r2SCAN meta-GGA gives tetragonal YFeRuP2 in I-4m2 a real relative permittivity (n² − k²) at 633 nm of 5.4 and an ε″(633 nm) of 15. r2SCAN meta-GGA predicts that rhombohedral ScNbAs2 in R3m has a R at λ = 450 nm of 41 %, a R at λ = 550 nm of 47 %, a R at λ = 633 nm of 46 % and a R at λ = 650 nm of 46 %. r2SCAN+rVV10 predicts that trigonal AuBi2 in P-3m1 has a ρ × λ (worst axis) of 12.8 ×10⁻¹⁶ Ω m². r2SCAN meta-GGA predicts that rhombohedral Pt4B in R-3m has a g(EF) of 0.58 per eV per atom. r2SCAN meta-GGA predicts that orthorhombic Zr5Sb3 in Pnma has a computed E_gap with SO coupling of 0.00 eV. Measurements on Zr5Sb3 (P63/mcm) find a band gap of 0 eV (metallic, no gap). r2SCAN meta-GGA predicts that tetragonal BaPtCuSb2 in P4/nmm has an occupation n_5s per Sb atom of 1.7, an occupied Sb 5s band centre relative to EF of -9.53 eV, an occupation n_5p per Sb atom of 3.9 and an occupied Sb 5p band centre relative to EF of -3.19 eV. r2SCAN meta-GGA predicts that hexagonal Ca2VIr3 in P63/mmc has a zz component of the Ca electric-field-gradient tensor in its principal axis system of 2.03 ×10²¹ V/m², a Ca-site field-gradient asymmetry parameter of 0.00, a magnitude of CQ(Ca) of 2.00 MHz, a position of the highest-frequency peak in the calcium NQR spectrum of 0.429 MHz, a zz component of the V electric-field-gradient tensor in its principal axis system of -6.22 ×10²¹ V/m² and a V-site field-gradient asymmetry parameter of 0.00. r2SCAN+rVV10 gives rhombohedral Tl3Bi3PaS8 in R-3m an average Bader volume per Tl atom of 30.8 Å3, an average Bader volume per Bi atom of 22.1 Å3, an average Bader volume per Pa atom of 20.2 Å3 and an average Bader volume per S atom of 29.7 Å3. r2SCAN meta-GGA gives Sc3Pd2In in P4/mmm a g(EF) of 0.59 per eV per atom. r2SCAN shifted to the HSE06 gap predicts that rhombohedral La3O3Se in R-3 has a long-wavelength index of refraction of 2.70, an ε∞ of 7.30, a real part of the complex refractive index at 589 nm of 1.91, a long-wavelength birefringence of 0.016, a birefringence value (Δn) at λ = 589 nm of 0.170 and a direct optical absorption onset E_onset at 1 μm⁻¹ of 0.95 eV. r2SCAN meta-GGA predicts that orthorhombic TiRuPtCu in Pmmm has an interband ε2 at 3 eV of 25 and an interband ε2 at 5 eV of 8.2. r2SCAN meta-GGA predicts that hexagonal Gd3Co11B4 in P6/mmm has a mass density of 9.01 g/cc. HSE06 + SOC gives monoclinic ordered Zr0.5Ti0.5Se2 in P2/m an effective mass of holes mh along the highest-mass direction of 1.7 mₑ, a m*_DOS,h of 0.36 mₑ and an effective density of states in the valence band at room temperature of 5.4e+18 per cm³. r2SCAN meta-GGA predicts that rhombohedral Sc4AgGa2Al in R-3m has a R at λ = 450 nm of 50 %, a R at λ = 550 nm of 53 %, a R at λ = 633 nm of 55 % and a R at λ = 650 nm of 55 %. r2SCAN meta-GGA predicts that orthorhombic AgP2O6 in Cmcm has a second-order elastic constant C44 of 44.9 GPa, a second-order elastic constant C55 of 0.3 GPa and a second-order elastic constant C66 of 46.5 GPa. r2SCAN+U gives SrMnO(BO3) in Pnma a second-order elastic constant C44 of 91.3 GPa, a second-order elastic constant C55 of 47.3 GPa and a second-order elastic constant C66 of 21.9 GPa.